1. La2Pd4Pt2Ga [C2/m]: r2SCAN meta-GGA a-axis lattice constant 9.860 Å, unit-cell parameter b 5.747 Å, unit-cell parameter c 6.249 Å, mass density 11.25 g/cc, mean nearest-neighbour (NN) spacing 2.634 Å, conventional-cell β 104.2 degrees
2. LaRh2O6 [P-31m]: r2SCAN meta-GGA a-axis lattice constant 5.193 Å, unit-cell parameter c 5.137 Å, mass density 6.100 g/cc, mean nearest-neighbour (NN) spacing 2.017 Å, minimum distance from La to its nearest neighbors 2.430 Å, longest center-to-vertex distance in the La coordination polyhedron 2.430 Å
3. AuCu2GaS4 [Fmm2]: r2SCAN meta-GGA a-axis lattice constant 7.643 Å, unit-cell parameter b 7.645 Å, unit-cell parameter c 10.46 Å, mass density 5.675 g/cc, mean nearest-neighbour (NN) spacing 2.294 Å
4. SrSiVBiO8 [P3]: DFT (PBEsol) a-axis lattice constant 5.121 Å, unit-cell parameter c 6.968 Å, mass density 5.284 g/cc, mean nearest-neighbour (NN) spacing 1.852 Å
5. NiAg8In5 [Amm2, #38], at 10 GPa: r2SCAN meta-GGA a-axis lattice constant 4.515 Å, unit-cell parameter b 3.007 Å, unit-cell parameter c 35.04 Å, mass density 10.44 g/cc, mean nearest-neighbour (NN) spacing 2.787 Å, minimum distance from Ni to its nearest neighbors 2.761 Å
6. Co2PdGeSi2 [P4/mmm, #123], at 6 GPa: r2SCAN meta-GGA a-axis lattice constant 2.731 Å, unit-cell parameter c 9.525 Å, mass density 8.250 g/cc, mean nearest-neighbour (NN) spacing 2.424 Å, minimum distance from Pd to its nearest neighbors 2.639 Å, longest center-to-vertex distance in the Pd coordination polyhedron 3.127 Å
7. Zr4Ir4FeCoNi2Al4 [I-42m, #121], +1.5% biaxial strain in the (001) plane: DFT (PBEsol) a-axis lattice constant 6.257 Å, unit-cell parameter c 12.18 Å, mass density 10.26 g/cc, mean nearest-neighbour (NN) spacing 2.681 Å, minimum distance from Ir to its nearest neighbors 2.682 Å, longest center-to-vertex distance in the Ir coordination polyhedron 2.692 Å
8. 1T''-NbTe2: r2SCAN meta-GGA a-axis lattice constant 15.06 Å, unit-cell parameter b 3.694 Å, unit-cell parameter c 9.605 Å, mass density 6.987 g/cc, mean nearest-neighbour (NN) spacing 2.750 Å, conventional-cell β 111.7 degrees [lab value: a = 19.321, b = 3.634, c = 9.308 Å (295 K, powder XRD, on the paper's own axes), density = 7.62 g/cm³]